{"formula": "TiCl4", "sg": "P21/c", "xc": "r2SCAN+D3", "a [Å]": 9.630, "unit-cell parameter b [Å]": 6.447, "unit-cell parameter c [Å]": 9.649, "lattice angle β [°]": 102.05}
{"formula": "senarmontite (Sb2O3)", "xc": "HSE06", "theoretical Eg^dir [eV]": 4.66, "experiment": "Sb2O3 (orthorhombic, Pccn): optical gap = 3.3 eV"}
{"formula": "RbPb2Br5", "sg": "I4/mcm", "xc": "r²SCAN", "unit-cell parameter c [Å]": 14.843, "experiment": "a = 8.43, c = 14.5 Å (K3_4)"}
{"formula": "Sc2Al", "sg": "P6_3/mmc", "xc": "SCAN", "a [Å]": 4.879, "unit-cell parameter c [Å]": 6.169, "experiment": "a = 4.888, c = 6.166 Å (Ni2In type, powder, X-ray diffraction)"}
{"formula": "β-GeS2", "xc": "optB88-vdW", "theoretical band-gap energy [eV]": 2.1, "experiment": "GeS2 (phase not stated): band gap = 3.4 eV"}
{"formula": "LaAuSb2", "sg": "P4/nmm", "xc": "r2SCANh", "a [Å]": 4.429, "unit-cell parameter c [Å]": 10.747, "experiment": "a = 4.436, c = 10.432 Å (diffraction)"}
{"formula": "rock-salt CsF", "xc": "PET-OMat, Reuss's bound at 300 K, on a structure that the potential relaxed and DFT didn't", "incompressibility [GPa]": 17, "experiment": "bulk modulus = 23.89 GPa (NaCl structure, 298 K, from single-crystal elastic constants)"}
{"formula": "K2EuSiSe5", "sg": "P21/c", "xc": "rVV10", "μ_spin(Eu) [μ_B]": 6.71}
{"formula": "orthorhombic InVO4", "xc": "r2SCAN+D3", "incompressibility [GPa]": 88, "experiment": "bulk modulus = 69 GPa (CrVO4-type)"}
{"formula": "L21 Co2MnSn", "xc": "r2SCAN+D3", "μ_spin(Co) [μ_B]": 1.06, "μ_spin(Mn) [μ_B]": 3.37, "experiment": "ordered moment = 0.75 μB (L2_1, for Co), ordered moment = 3.6 μB (L2_1, for Mn)"}
{"formula": "Bi3O4Cl", "sg": "C2/c", "xc": "HSEsol", "theoretical band-gap energy [eV]": 3.6, "experiment": "band gap = 2.79 eV (powder, indirect)"}
{"formula": "chalcopyrite ZnGeAs2", "xc": "r2SCAN+D4", "heat of formation [eV per atom]": -0.2, "experiment": "formation enthalpy = -73.2 kJ/mol"}
{"formula": "CaGeO3 perovskite", "sg": "Pnma", "xc": "PBE+D3", "heat of formation [eV per atom]": -2.3, "experiment": "CaGeO3 (P-1): formation enthalpy = -1280 kJ/mol (298 K, thermochemical tables)"}
{"formula": "RhAs3", "sg": "Im-3", "xc": "HSE06", "theoretical band-gap energy [eV]": 0.0}
{"formula": "chalcocyanite (CuSO4)", "xc": "PBE0", "theoretical band-gap energy [eV]": 4.6}
{"formula": "SmAlO3", "sg": "Pnma", "xc": "LAK", "volume per atom [A^3/atom]": 11, "experiment": "volume = 10.46 Å³/atom (diffraction)"}
{"formula": "Ca2MgSi2O7", "sg": "P-421m", "xc": "r2SCANh", "elastic stiffness constant C33 [GPa]": 167, "elastic stiffness constant C44 [GPa]": 29.1, "elastic stiffness constant C66 [GPa]": 64.8, "experiment": "C33 = 151 GPa (295 K, piezoelectric resonance), C44 = 30 GPa (295 K, piezoelectric resonance), C66 = 54 GPa (295 K, piezoelectric resonance)"}
{"formula": "HfMo2", "sg": "Fd-3m", "xc": "PBEsol", "volume per atom [A^3/atom]": 18, "experiment": "volume = 17.93 Å³/atom (diffraction)"}
{"formula": "Cu3SbSe3", "sg": "Pnma", "case": "structure from r2SCAN relaxation", "xc": "B3LYP", "theoretical Eg^dir [eV]": 1.90}
{"formula": "MoI2", "sg": "Cmce", "xc": "AM05", "remark": "it relaxed far from the starting structure", "μ_spin(Mo) [μ_B]": 0.00}
{"formula": "kagome-staircase Ni3V2O8", "xc": "r2SCAN+U", "incompressibility [GPa]": 142, "experiment": "bulk modulus = 139 GPa (orthorhombic kagome staircase, 298 K, third-order Birch-Murnaghan fit, synchrotron X-ray diffraction)"}
{"formula": "RbCoF3", "sg": "Pm-3m", "xc": "vdW-DF3-opt2", "μ_spin(Co) [μ_B]": 2.48, "experiment": "RbCoF3 (phase not stated): ordered moment = 3 μB (for Co, 4.2 K)"}
{"formula": "K2NiF4-type Ba2ZrS4", "case": "r2SCAN+rVV10 optimized structure", "xc": "QSGW", "theoretical band-gap energy [eV]": 2.0}
{"formula": "cubic double perovskite Ba2YTaO6", "xc": "HSE06", "theoretical band-gap energy [eV]": 5.0, "experiment": "band gap = 4.6 eV (powder, diffuse reflectance)"}
{"formula": "Tl3AsSe3", "sg": "R3m", "xc": "PBEsol", "volume per atom [A^3/atom]": 28, "experiment": "volume = 28.50 Å³/atom (diffraction)"}
{"formula": "β-Ti3Au", "sg": "Pm-3n", "xc": "optB86b-vdW", "volume per atom [A^3/atom]": 16, "experiment": "volume = 16.54 Å³/atom (diffraction)"}
{"formula": "Ag7PbP3S12", "sg": "P2_1/c", "xc": "LAK", "remark": "it relaxed far from the starting structure", "volume per atom [A^3/atom]": 24, "experiment": "volume = 21.37 Å³/atom (293 K, diffraction)"}
{"formula": "olivine LiNiPO4", "xc": "B3LYP", "heat of formation [eV per atom]": -2.3}
{"formula": "MoF5", "sg": "C2/m", "xc": "r2SCAN+rVV10", "μ_spin(Mo) [μ_B]": 0.47}
{"formula": "C15 LuFe2", "xc": "revPBE+D3", "a [Å]": 7.049, "experiment": "a = 7.222 Å (C15 Cu2Mg type)"}
{"formula": "hauerite (MnS2)", "sg": "Pa-3", "xc": "r2SCAN, Reuss's bound at 300 K", "incompressibility [GPa]": 63, "experiment": "bulk modulus = 65.9 GPa (pyrite, powder, 300 K, synchrotron XRD in diamond anvil cell)"}
{"formula": "bixbyite In2O3", "sg": "Ia-3", "xc": "r2SCAN+rVV10", "a [Å]": 10.129, "experiment": "a = 10.118 Å (bulk)"}